Simulation summary

Crystal; Space group; System; Theory; Remark; Result; lab value
Hf₅C₂N₃; C2/m, monoclinic; under biaxial strain of -4.5% in the (001) plane; LDA; -; calculated band gap Eg 0.0 eV; -
Sr2HfNbO6; P4/mmm; -; PBE; -; "theoretical density 6.532 g/cm³; nearest-neighbor distance averaged over all atoms 2.213 angstrom; a-axis length 4.097 angstrom; unit cell dimension c 8.221 angstrom; mean bond length between the Sr site and its 12 nearest neighbours 2.900 angstrom"; -
tetragonal PbTiO₃; -; [001] axis strained uniaxially by +0.8%; HSE06; -; calculated Eg (direct) 3.890 eV; -
ZrSe₂; P4₂/nmc, tetragonal; -; B3PW91; -; calculated Eg (direct) 1.623 eV; ZrSe2 (P-3m1): smallest direct gap 1.61 eV
alpha-MnTe; -; uniaxial strain ∥ [0001]: -4.5%, transverse dimensions constant; PBE; -; magnetization M 0.0 μB/atom; -
Sn₂ZrTiO₆; Amm2, orthorhombic; cell parameters taken from Pb₂ZrTiO₆; PBEsol; -; calculated Eg (direct) 1.431 eV; -
cubic perovskite BaRuO3; Pm-3m; +0.75% shear strain between [110] and [001]; PBE; -; "average DOS within approximately ±0.2 eV of the Fermi level 0.443 states/eV per atom; spin polarisation of the electronic states near the Fermi level -5.69 %; largest atomic spin magnetic moment 1.463 Bohr magnetons"; -
CaSnO₃; R-3, rhombohedral; uniaxial strain ∥ [0001]: +1%, transverse dimensions constant; rev-vdW-DF2; -; "strain-induced change in total energy 0.703 meV/atom; σ_uniaxial (tensile > 0) 1.641 GPa"; -
YScInN₃; P3m1, trigonal; -; r²SCAN+D3(BJ); without LO-TO splitting; highest optical phonon frequency at Γ 612 cm-1; -
Ni₂Al; P-3m1, trigonal; under biaxial strain of +2% in the (11-20) plane; PET-OMAD-S (machine-learned potential); -; "strain-induced change in total energy 8.364 meV/atom; average in-plane stress (σxx + σyy)/2 (tensile > 0) 5.752 GPa"; -
Na₂ZnHgBr₆; P4/mmm, tetragonal; under 4.5 GPa pressure; PET-OMAD-S (machine-learned potential); -; V/N 27 Å^3/atom; -
Al4C2Si; R3m; -; PBE; -; V/N 14 Å^3/atom; -
ordered MoS₀.₅Se₁.₅; P3m1, trigonal; -; GW (G₀W₀@PBE); doubtful; calculated band gap Eg 2.1 eV; -
InTeI; -; 2D slab, uniaxially strained by +0.75% along a shortest lattice vector; RPBE; -; "strain-induced change in total energy 0.199 meV/atom; uniaxial stress (tension positive) 0.142 N/m"; -
LiBPbO₄; I-4, tetragonal; -; r2SCAN; -; conduction-band effective mass 0.61 m_0; -
Hf₃Ta₂Se₈Te₂; P3m1, trigonal; -; PBE; doubtful: it includes the strain energy of another functional's geometry; enthalpy of formation -1.0 eV atom⁻¹; -
NaTlH₄N₂; Pm, monoclinic; under 3 GPa pressure; LDA; -; V/N 10 Å^3/atom; -
CoGa2O4; Fd-3m; -; LDA; not the ground state; magnetization M 0.4 μB/atom; -
Ba2ZrSnO6; Fm-3m; on the lattice of Ba2TiSnO6; mBJ; -; conduction-band effective mass 1.38 m_0; -
Mg₇Ta; Fm-3m, cubic; -; MACE-MPA-0 (machine-learned potential); -; "VRH shear modulus G 24.50 GPa; polycrystalline Young's modulus (Hill) 63.39 GPa; elastic stiffness coefficient c11 63.90 GPa; elastic stiffness coefficient c12 44.83 GPa; elastic stiffness coefficient c44 45.15 GPa"; -
TiSi; Cmmm, orthorhombic; -; r2SCAN; -; lowest optical-branch frequency at the BZ center (negative for an imaginary mode) 139.9 cm-1; -
wurtzite AlAs; -; -; WC; without LO-TO splitting; highest optical phonon frequency at Γ 358 cm-1; AlAs (zinc blende, F-43m): highest zone-centre phonon 363 cm⁻¹ (Raman)
LaPd2; P6/mmm; -; PBEsol; -; "a-axis length 4.483 angstrom; unit cell dimension c 3.740 angstrom; theoretical density 8.971 g/cm³; nearest-neighbor distance averaged over all atoms 2.790 angstrom; minimum distance from La to its nearest neighbors 3.193 angstrom; first-shell La bond distance (max.) 3.193 angstrom"; -
MgFeO₂; Pmmm, orthorhombic; under biaxial strain of +1% in the (001) plane; PBEsol; -; largest atomic spin magnetic moment 3.375 Bohr magnetons; -
HfZrS2Se2; -; sheet; WC; -; ionization potential 6.0 eV; -
FeZn₃Cr₈O₁₆; Pmm2, orthorhombic; -; PBE+U; -; "a-axis length 6.024 angstrom; b 6.030 angstrom; unit cell dimension c 8.423 angstrom"; -
Ti4C3N; R-3m; -1% biaxial strain in the (0001) plane; PBE; -; "average DOS within approximately ±0.2 eV of the Fermi level 0.218 states/eV per atom; strain-induced change in total energy 3.824 meV/atom; average in-plane stress (σxx + σyy)/2 (tensile > 0) -5.975 GPa"; -
ordered Ti₅Ge₂.₅Si₀.₅; Amm2, orthorhombic; under biaxial strain of +1% in the (100) plane; PBEsol; -; V/N 16 Å^3/atom; -
CaMg₂Bi₂; P-3m1, trigonal; [1-100] axis strained uniaxially by -0.5%; r2SCAN; -; calculated band gap Eg 1.1 eV; -
SnVH₃; Cmcm, orthorhombic; -; PBEsol; doubtful: it includes the strain energy of another functional's geometry; enthalpy of formation 0.2 eV atom⁻¹; -
Sr₂TiN₂Br₂; I4/mmm, tetragonal; -; HSE06; -; calculated band gap Eg 1.1 eV; -
Na₁₂Au₂CuAgO₈; Amm2, orthorhombic; -; MACE-MPA-0 (machine-learned potential); -; V/N 18 Å^3/atom; -